DFT results

Crystal; Space group; System; Theory; Remark; Result; lab value
Al2TeI2; -; 2D sheet; DFT-LDA; -; "mean distance to the nearest neighbour 2.875 Å; height between the outermost atoms 6.686 Å; lattice constant a 4.065 Å; mean distance from the Al site to its 6 nearest neighbours 2.882 Å"; -
La2Cu2In; P4/mbm; -; GGA-PBE; -; volume 24.6 Å³/atom; volume = 24.39 Å³/atom (diffraction)
α-titanium nitride bromide; -; -; DFT-LDA; doubtful; hole mass (harmonic mean over directions) 0.236 m_e; -
rhombohedral lanthanum iron oxide; -; spins ferromagnetic; HSE03; -; largest spin moment on one atom 4.245 μB; LaFeO3 (Pnma): ordered moment = 3.77 μB (powder, for Fe, time-of-flight neutron diffraction)
Zr4In2BO; P-3m1; -; DFT-LDA; -; density of states at the Fermi level 0.429 states/eV per atom; -
AuAg; Fd-3m; -; PET-OMat-S (machine-learned potential); -; energy relative to the R-3m order 0.129 meV/atom; -
AlCu; P4/mmm; +2% biaxial strain in the (110) plane; GGA-PBEsol; -; volume 13.4 Å³/atom; unstrained AlCu (C2/m): volume = 14.03 Å³/atom (diffraction)
Mg4Sn2SiGeO12; R3; -; rigid-ion Morse (force field); -; lowest optical phonon at the zone centre (negative if imaginary) 132.5 cm⁻¹; -
dicesium selenide; P63/mmc; at 1 GPa; DFT-LDA; doubtful; hole mass (harmonic mean over directions) 0.696 m_e; -
cupric telluride; -; 2D sheet, +1.5% biaxial strain in its plane; GGA-PBE; -; density of states within about 0.2 eV of the Fermi level 0.340 states/eV per atom; -
Mg3Hg3Se5S; Cm; +1% biaxial strain in the (001) plane; GGA-PBE; -; "energy relative to the unstrained cell 1.410 meV/atom; mean in-plane stress, positive in tension 0.817 GPa"; -
CuBiS2; R3m; -; AM05; -; density of states within about 0.2 eV of the Fermi level 0.448 states/eV per atom; -
NaLaSi4; Pmmm; -; GGA-PBEsol; -; density of states within about 0.2 eV of the Fermi level 0.528 states/eV per atom; -
PbHg2ZnTe4; Pmm2; +1% biaxial strain in the (001) plane; GGA-PBE; -; calculated smallest direct gap 0.610 eV; -
AlB3N3P; Pmm2; -; PBE+D3(BJ); without LO-TO splitting; highest zone-center phonon 1282 cm-1; -
Ca2CuO2Cl2; I4/mmm; -; GGA-PBEsol; -; density of states within about 0.2 eV of the Fermi level 0.122 states/eV per atom; -
Sr2Pd2Mg; C2/c; -; MACE-MPA-0 (machine-learned potential); -; formation energy -0.60 eV/atom; -
ScAlN2; P4/mmm; at 3 GPa; PET-OMat-S (machine-learned potential); -; volume 10.1 Å³/atom; -
CdZnSeTe; P3m1; -; GGA-PBEsol; doubtful; static dielectric constant 11.3; -
Li2ClI; R-3m; -3.6% biaxial strain in the (10-10) plane; HSE06@PBE; -; calculated smallest direct gap 4.089 eV; -
Al2Ga2P3As; Pm; -0.8% uniaxial strain along [100]; r2SCAN+D4; -; electron effective mass 0.30 m_e; -
W2Mo2Se3Te5; P3m1; +2% uniaxial strain along [0001]; optB88-vdW; -; electron effective mass 0.47 m_e; -
Y2Sc3Al2InN8; Pmm2; -; GGA-PBEsol; -; hole mass (harmonic mean over directions) 0.421 m_e; -
zinc monosulfide; P3m1; -3% biaxial strain in the (0001) plane; GGA-PBEsol; -; "lattice constant a 3.674 Å; lattice constant c 44.23 Å; density 4.381 g/cm³; mean distance to the nearest neighbour 2.287 Å; shortest distance from Zn to its first shell of neighbours 2.286 Å; longest distance from Zn to its first shell of neighbours 2.309 Å"; unstrained ZnS (β, hexagonal 6mm, P63mc): density = 4.1 g/cm³ (single crystal)
D03 Fe3Ga; -; -; DFT-LDA; -; magnetic moment 1.59 μB/atom; -
LiScS2; P3m1; -; SevenNet-l3i5 (machine-learned potential); -; volume 23.5 Å³/atom; -
Mo3Co2Ni; Cmmm; on the lattice of Fe3Co2Ni; GGA-PBEsol; -; calculated band gap 0.00 eV; -
Nb2CN; P4/mmm; -1% biaxial strain in the (001) plane; r²SCAN; -; "lattice constant a 3.113 Å; lattice constant c 4.467 Å; density 8.125 g/cm³; mean distance to the nearest neighbour 2.201 Å; shortest distance from C to its first shell of neighbours 2.201 Å; longest distance from C to its first shell of neighbours 2.233 Å"; -
SnTiN2Cl2; Pmm2; -; WC; doubtful; electron effective mass 0.76 m_e; -
BaSnHf2O6; P4/mmm; -; rev-vdW-DF2; -; electron effective mass 0.65 m_e; -
NaCuS; P4/nmm; +2% biaxial strain in the (001) plane; PET-MAD-S 1.6 (machine-learned potential); -; volume 17.0 Å³/atom; -
InGa2P3; P3m1; +1% biaxial strain in the (0001) plane; GW (G0W0 from LDA); -; calculated band gap 1.58 eV; -